Simulation summary

## GdFeO3 (Pnma)
HSEsol results
rigidity modulus μ of the isotropic aggregate: 93.4 GPa
tensile modulus (isotropic): 243 GPa
ν (polycrystalline): 0.302
elastic stiffness coefficient c11: 314 GPa
elastic stiffness coefficient c12: 152 GPa
elastic stiffness coefficient c13: 156 GPa

## sursassite (Mn2Al3Si3O14H3)
B3LYP results
rigidity modulus μ of the isotropic aggregate: 77.2 GPa
tensile modulus (isotropic): 193 GPa
ν (polycrystalline): 0.252
elastic stiffness coefficient c11: 206 GPa
elastic stiffness coefficient c12: 83.0 GPa
elastic stiffness coefficient c13: 79.6 GPa

## AlB2-type ZrB2 (P6/mmm)
r²SCAN+rVV10 results
rigidity modulus μ of the isotropic aggregate: 241 GPa
tensile modulus (isotropic): 544 GPa
ν (polycrystalline): 0.131
elastic stiffness coefficient c11: 583 GPa
elastic stiffness coefficient c12: 55.2 GPa
elastic stiffness coefficient c13: 124 GPa
lab value: shear modulus = 220 GPa (ceramic), Young's modulus = 503 GPa (297 K), Poisson's ratio = 0.15 (hexagonal), C11 = 567.8 GPa (single crystal, 300 K), C12 = 57 GPa (hexagonal), C13 = 120.5 GPa (single crystal, 300 K)

## AlB2-type ScB2
HSEsol results
rigidity modulus μ of the isotropic aggregate: 220 GPa
tensile modulus (isotropic): 487 GPa
ν (polycrystalline): 0.109
elastic stiffness coefficient c11: 548 GPa
elastic stiffness coefficient c12: 49.3 GPa
elastic stiffness coefficient c13: 65.8 GPa
lab value: Young's modulus = 480 GPa (experiment quoted from Levchenko et al.)

## rocksalt MgS (Fm-3m)
revPBE+D3 results
rigidity modulus μ of the isotropic aggregate: 62.5 GPa
tensile modulus (isotropic): 150 GPa
ν (polycrystalline): 0.202
elastic stiffness coefficient c11: 178 GPa
elastic stiffness coefficient c12: 36.9 GPa
elastic stiffness coefficient c13: 36.9 GPa

## orthorhombic Ga4Bi2O9 (Pbam)
vdW-DF3-opt2 results
rigidity modulus μ of the isotropic aggregate: 51.5 GPa
tensile modulus (isotropic): 130 GPa
ν (polycrystalline): 0.267
elastic stiffness coefficient c11: 123 GPa
elastic stiffness coefficient c12: 70.2 GPa
elastic stiffness coefficient c13: 55.3 GPa

## hexagonal AlTa4C3 (P6_3/mmc)
revTPSS results
rigidity modulus μ of the isotropic aggregate: 159 GPa
tensile modulus (isotropic): 394 GPa
ν (polycrystalline): 0.239
elastic stiffness coefficient c11: 479 GPa
elastic stiffness coefficient c12: 139 GPa
elastic stiffness coefficient c13: 148 GPa
lab value: shear modulus = 132 GPa (β, 413 MAX phase), Young's modulus = 324 GPa, Poisson's ratio = 0.23 (β)

## cubic BiPdLa (F-43m)
LDA results
rigidity modulus μ of the isotropic aggregate: 38.3 GPa
tensile modulus (isotropic): 100 GPa
ν (polycrystalline): 0.309
elastic stiffness coefficient c11: 154 GPa
elastic stiffness coefficient c12: 54.1 GPa
elastic stiffness coefficient c13: 54.1 GPa
lab value: Young's modulus = 83 GPa (half-Heusler, polycrystal, PEM)